crystal  symmetry  system  theory  remark  result  observed
FeCrB4  P-6m2  -2% uniaxial deformation along [1-100]  DFT (LDA)  -  density of states within about 0.2 eV of the Fermi level 0.468 states/eV per atom  -
ZrSiO4  Cmmm  -  MACE-MPA-0 (machine-learned potential)  -  volume 10.5 Å³/atom  ZrSiO4 (I41/amd): volume = 10.95 Å³/atom (diffraction)
NbLiO3  C2/m  (001) biaxial strain, ε = +1%  MACE-MPA-0+D3(BJ) (machine-learned potential)  -  volume 12.2 Å³/atom  unstrained NbLiO3 (R3c): volume = 10.61 Å³/atom (293 K, diffraction)
BiAgCl4  -  nanosheet  DFT-PBEsol  -  electron affinity 4.58 eV  -
GeSnS2Se2  P3m1  -  PBE+D3(BJ)  -  formation energy -0.32 eV/atom  -
Hf2Ga6C  Fm-3m  -  DFT-PBEsol  -  density 9.143 g/cm³; lattice constant a 8.301 Å; mean distance from the Hf site to its 12 nearest neighbours 2.936 Å  -
AgCoCa2  P4/mmm  -  optB88-vdW  -  formation energy -0.02 eV/atom  -
NbTaTiC3  I4mm  -  DFT-r2SCAN  -  density of states within about 0.2 eV of the Fermi level 0.315 states/eV per atom  -
6H-SiC  -  -  DFT-r2SCAN  -  volume 10.3 Å³/atom  volume = 10.36 Å³/atom (6-layer polytype, diffraction)
CoSi  Pmmn  -  MS2  -  density of states within about 0.2 eV of the Fermi level 0.333 states/eV per atom; mean Fermi velocity 4.321 10⁵ m/s; spin polarisation near the Fermi level -8.97 %; largest spin moment on one atom 0.670 μB  -
PtSeTe  P3m1  -  SCAN  doubtful: it includes the strain energy of another functional's geometry  formation energy -0.50 eV/atom  -
CuPt-ordered InGaSb2  R3m  -0.8% biaxial strain in the (0001) plane  DFT-PBE  -  energy relative to the unstrained cell 1.511 meV/atom; mean in-plane stress, positive in tension -0.740 GPa  -
AgIr  P-6m2  at the lattice parameters of CoAg  DFT-PBE  -  density of states within about 0.2 eV of the Fermi level 1.228 states/eV per atom; largest spin moment on one atom 0.000 μB  -
TiSiC2  R3m  +2% uniaxial deformation along [0001]  DFT-PBE  -  mean transverse strain -0.398 %  -
ZnTiTe4  P2/m  -  rVV10  -  calculated band gap 0.00 eV  -
ZrN  P63/mmc  -2% uniaxial strain along [1-100]  DFT-PBE  -  mean transverse strain 0.455 %  -
AlCo  R-3m  -  DFT-r2SCAN  -  density of states within about 0.2 eV of the Fermi level 0.649 states/eV per atom; mean Fermi velocity 4.025 10⁵ m/s; spin polarisation near the Fermi level -49.05 %; largest spin moment on one atom 1.452 μB  -
Bi2TiInO6  Amm2  -  r2SCAN+rVV10  -  density of states within about 0.2 eV of the Fermi level 0.322 states/eV per atom  -
CuPt-type GaAs0.5Sb0.5  -  -  revTPSS  doubtful  density of states within about 0.2 eV of the Fermi level 0.014 states/eV per atom  -
TiHfO2S2  Cmmm  -  DFT-PBEsol  -  lattice constant a 6.678 Å; lattice constant b 8.650 Å; lattice constant c 3.151 Å; density 5.884 g/cm³; mean distance to the nearest neighbour 2.159 Å; shortest distance from O to its first shell of neighbours 1.995 Å  -
ordered Mg0.375Zn0.625O  Pm  ordered, space group Pm, 46% unlike pairs  SevenNet-l3i5 (machine-learned potential)  -  energy relative to the Pm order with 42% unlike pairs -0.812 meV/atom  -
InGa2AlAs4  Cm  -0.75% uniaxial strain along [001]  TASK  -  hole mass (harmonic mean over directions) 0.198 m_e  -
CuPt-ordered InGaP2  R3m  +1.5% biaxial strain in the (0001) plane  HSE06@PBE  -  calculated band gap 1.31 eV  unstrained Ga0.5In0.5P (CuPt-ordered, R3m): band gap = 1.85 eV (298 K, ordered alloy, smallest gap observed)
Mn3InAuO8  Cm  -  DFT-r2SCAN  -  magnetic moment 0.69 μB/atom  -